Computed values

With HSE06, we obtain for SrSi4O9 (C2) a computed direct band gap of 6.57 eV, a ρ of 2.82 g/cm3 and an energy above the convex hull of competing phases of 43 meV per atom.
With HSE06, we obtain for NaSr2Y2Ge2O8(AsO4) (I41/acd) a computed direct band gap of 4.96 eV, a bandgap calculated with spin–orbit coupling (SOC) of 4.96 eV, a ρ of 4.68 g/cm3 and an energy above the convex hull of competing phases of 19 meV per atom.
Calculations on ZnSiTeO6 (P42nm) with HSE06 yield a computed direct band gap of 3.20 eV.
Calculations on LiAgCu2HfTe2S2 (Cmm2) with r2SCAN yield a computed direct band gap of 1.85 eV.
With HSE06, we obtain for Zn4NiS5 (I-4) a computed direct band gap of 2.45 eV, a ρ of 4.04 g/cm3 and an energy above the convex hull of competing phases of 34 meV per atom.
With HSE06, we obtain for KBa4SiS4 (Pban) a computed direct band gap of 1.64 eV and a bandgap calculated with spin–orbit coupling (SOC) of 1.18 eV.
With HSE06+D3, we obtain for wurtzite beryllium telluride a computed direct band gap of 3.67 eV, a bandgap calculated with spin–orbit coupling (SOC) of 2.42 eV, a ρ of 5.34 g/cm3 and an energy above the convex hull of competing phases of 7 meV per atom. Measurements on BeTe (zinc blende, F-43m) find a smallest direct gap of 4.1 eV (300 K, optical reflection). Measurements on BeTe (zincblende, F-43m) find a band gap of 2.7 eV and a density of 5.09 g/cm³ (calculated density).
With HSEsol, we obtain for Lu2Mg2Ga2HfGeO12 (Ibca) a computed direct band gap of 5.23 eV, a ρ of 7.18 g/cm3 and an energy above the convex hull of competing phases of 80 meV per atom.
With HSE06, we obtain for strontium tellurite (SrTeO3) (P21/c) a computed direct band gap of 5.07 eV.
Calculations on Na4Fe3Ge3O12Cl (P-43n) with r²SCAN+U+rVV10 yield a computed direct band gap of 3.58 eV.
Calculations on Li4TiSe4 (Pnma) with HSE06 yield a computed direct band gap of 3.12 eV and a bandgap calculated with spin–orbit coupling (SOC) of 3.06 eV.
With HSE06, we obtain for NaCd2Ta2N5 (Cmc21) a computed direct band gap of 2.95 eV and a bandgap calculated with spin–orbit coupling (SOC) of 2.85 eV.
With HSE06, we obtain for BaEr2Se4 (Pnma) (remark: 4f levels left out) a computed direct band gap of 2.10 eV and a bandgap calculated with spin–orbit coupling (SOC) of 1.99 eV.
Calculations on LiYH4 (P-42c) with HSE06 yield a computed direct band gap of 3.53 eV and a bandgap calculated with spin–orbit coupling (SOC) of 3.27 eV.
Calculations on gallium trifluoride (GaF3) (P63/mmc) with HSE06 yield a computed direct band gap of 7.50 eV and a bandgap calculated with spin–orbit coupling (SOC) of 7.49 eV. When GaF3 (R-3c) is measured, the band gap is 9.8 eV.
Calculations on M'-yttrium tantalate (P2/c) with HSE06 yield a computed direct band gap of 6.10 eV and a bandgap calculated with spin–orbit coupling (SOC) of 5.67 eV. Measurements on it find a band gap of 5.1 eV (powder, absorption edge and luminescence excitation). Measurements on YTaO4 (C2/c) find a band gap of 5.0 eV (transmittance).
Calculations on (NH4)3CsSn4F12 (R3) with r2SCAN yield a computed direct band gap of 4.09 eV.
With HSE06, we obtain for SrSO4 (Cmcm) a computed direct band gap of 7.99 eV, a ρ of 3.45 g/cm3 and an energy above the convex hull of competing phases of -305 meV per atom. Measurements on SrSO4 (celestite, Pnma) find a density of 4 g/cm³ (specific gravity, rounded).
Calculations on zinc-blende germanium carbide with HSE06 yield a computed direct band gap of 4.59 eV, a bandgap calculated with spin–orbit coupling (SOC) of 2.37 eV, a ρ of 5.93 g/cm3 and an energy above the convex hull of competing phases of 385 meV per atom.
Calculations on Cu2SiTe3 (Cc) with HSE06 yield a computed direct band gap of 0.95 eV and a bandgap calculated with spin–orbit coupling (SOC) of 0.67 eV.
Calculations on LaAg2AlS4 (I222) with r2SCAN yield a computed direct band gap of 0.98 eV and a bandgap calculated with spin–orbit coupling (SOC) of 0.62 eV.
With HSE06, we obtain for chalcopyrite zinc tin phosphide a computed direct band gap of 1.73 eV. As measured, ZnSnP2 (I-42d) has a band gap of 1.45 eV (298 K).
With HSE06, we obtain for silver aluminium sulfide (AgAlS2) (R-3m) a computed direct band gap of 3.15 eV. As measured, AgAlS2 (I-42d) has a band gap of 3.19 eV (single crystal, 300 K, thermoreflectance).
With HSE06, we obtain for Zn6CF16 (I-43m) a computed direct band gap of 6.82 eV.
Calculations on InAl3P4 (Pmc21) with HSE06 yield a computed direct band gap of 2.55 eV.
With HSE06, we obtain for AgCuMgSiTe4 (I-4) a computed direct band gap of 1.78 eV.
With HSE06, we obtain for Zn2Ge2AsP3 (C2) a computed direct band gap of 1.94 eV and a bandgap calculated with spin–orbit coupling (SOC) of 1.76 eV.
Calculations on Gd3Mg2Si3O11N (I-4) with HSE06 yield a computed direct band gap of 3.61 eV and a bandgap calculated with spin–orbit coupling (SOC) of 3.60 eV.
With HSE06, we obtain for RhOsSbTeS2 (P21) a computed direct band gap of 1.68 eV and a bandgap calculated with spin–orbit coupling (SOC) of 1.12 eV.
Calculations on Al2SnF8 (P2/c) with HSE06 yield a computed direct band gap of 6.28 eV.
With HSE06, we obtain for VO2F (P212121) a computed direct band gap of 3.00 eV.
Calculations on YThO3I (P-3m1) with HSE06 yield a computed direct band gap of 3.78 eV and a bandgap calculated with spin–orbit coupling (SOC) of 3.27 eV.